DFT results

According to r2SCAN meta-GGA, an orthorhombic Ge1 In4 S3(100) slab (Pmmn, #59) (5.5 Å film) has a calculated band gap of 0.9 eV. According to HSE06 hybrid DFT, a monoclinic Ge3 Sn2 Te5(010) slab (Cm, #8) (8.5 Å film) has a calculated band gap of 0.9 eV. At the HSE06 hybrid DFT level, orthorhombic Mg2 Pd1 Y1 (Cmcm, #63) shows a calculated band gap of 0.0 eV. According to DFT (PBEsol), a tetragonal Be1 Cd3 S4(100) slab (I-42m, #121) (11.2 Å film) has a calculated band gap of 0.8 eV. According to HSE06 hybrid DFT, Sc2Co3Sn2 (Cm) has a calculated band gap of 0.0 eV. At the HISS level, a tetragonal C5 Hf4 Zr1(100) slab (I4/m, #87) (14.6 Å film) shows a calculated band gap of 0.0 eV. At the sX-LDA level, a tetragonal Li1 Se2 Tl1(110) slab (I-42d, #122) (4.2 Å film) shows a calculated band gap of 2.1 eV. According to HSE06 hybrid DFT, tetragonal Ba1 Ge1 Ir1 (P4/nmm, #129) has a calculated band gap of 0.0 eV. At the r2SCAN meta-GGA level, a tetragonal Co1 Cr1 Mn2(110) slab (P4/mmm, #123) (8.1 Å film) (remark: doubtful) shows a calculated band gap of 0.0 eV. According to HSE06 hybrid DFT, a (100) slab of As1 Cd1 Cs1 (about 9 Å thick (on the ordered crystal's own axes), with P for the outermost As) has a calculated band gap of 1.0 eV. At the DFT (PBEsol) level, a rhombohedral Cu2 Mg1 Pd1 Sc4(11-20) slab (R-3m, #166) (7.0 Å film) shows a calculated band gap of 0.0 eV. At the DFT (PBEsol) level, a hexagonal Sn1 Yb1 Zn1(10-10) slab (P6_3mc, #186) (11.9 Å film) shows a calculated band gap of 0.0 eV. Measurements on bulk Sn1 Yb1 Zn1 (P63mc) find a band gap of 0 eV (metallic, no gap). According to HSE06 hybrid DFT, a (001) slab of Ag2 Ba3 Sn2 (about 8 Å thick (on the ordered crystal's own axes), with Si for the outermost Sn) has a calculated band gap of 0.0 eV. At the HSE06 hybrid DFT level, tetragonal Au1 Rh1 Zr1 (I4mm, #107) shows a calculated band gap of 0.0 eV. According to DFT (PBEsol), a monoclinic S2 Se1 Te2 Zn5(010) slab (Cm, #8) (6.0 Å film) has a calculated band gap of 1.8 eV. According to r2SCAN+rVV10, the (001) surface of SrGeF6 (Fm-3m) (12.6 Å film) has a calculated band gap of 6.8 eV. At the HSE12s+SOC level, a rhombohedral Au1 Ba2 N1(11-20) slab (R-3m, #166) (18.0 Å film) shows a calculated band gap of 1.0 eV. According to HSE06 hybrid DFT, a tetragonal Ba3 Ca1(110) slab (P4/mmm, #123) (6.8 Å film) has a calculated band gap of 0.0 eV. At the HSE06 hybrid DFT level, a (001) film of Lu2ZrO5 (about 11 Å thick (on the ordered crystal's own axes), with Sc for the outermost Lu) shows a calculated band gap of 5.0 eV. At the HSEsol level, orthorhombic Ba1 Ga2 Pd5 (Immm, #71) shows a calculated band gap of 0.0 eV. At the r2SCAN meta-GGA level, orthorhombic Co2 N1 (Pnnm, #58) shows a calculated band gap of 0.0 eV. At the HSE06 hybrid DFT level, NaAgIn2Te4 (I-42m) shows a calculated band gap of 1.1 eV. At the HSE06 hybrid DFT level, a (100) slab of Ag3 Sn1 (about 9 Å thick ({11-20} on the underlying hexagonal axes), with Cu for the outermost Ag) shows a calculated band gap of 0.0 eV. According to HSE06 hybrid DFT, a monoclinic Al4 As2 In1 Sb3(010) slab (Cm, #8) (6.4 Å film) has a calculated band gap of 0.7 eV. At the HSE12 level, a tetragonal In2 Mg1 Se4(101) slab (I-42m, #121) (5.2 Å film) shows a calculated band gap of 2.6 eV. According to r2SCAN+SOC, a tetragonal Ca1 Ge1 Pt2 Si1(100) slab (P4/nmm, #129) (12.7 Å film) has a calculated band gap of 0.0 eV. At the revPBE0 level, tetragonal Br2 Cl2 Cs2 Mg1 (I4/mmm, #139) shows a calculated band gap of 6.2 eV. According to HSE12s, a cubic Au1 Cu1 Rh1 Zn1(110) slab (F-43m, #216) (6.4 Å film) has a calculated band gap of 0.0 eV. At the HSE06 hybrid DFT level, an orthorhombic Co3 Ga2 Ge2(100) slab (Immm, #71) (9.7 Å film) shows a calculated band gap of 0.0 eV. At the HSE06 hybrid DFT level, orthorhombic Hf3 N8 Sc2 Zr3 (Fmmm, #69) shows a calculated band gap of 0.0 eV. According to HSE06 hybrid DFT, a tetragonal Ga1 Re1 Si1(110) slab (P4/nmm, #129) (6.7 Å film) has a calculated band gap of 0.0 eV. According to DD-RSH-CAM, monoclinic As3 K3 Mg2 O12 Zn1 (C2, #5) has a calculated band gap of 8.6 eV.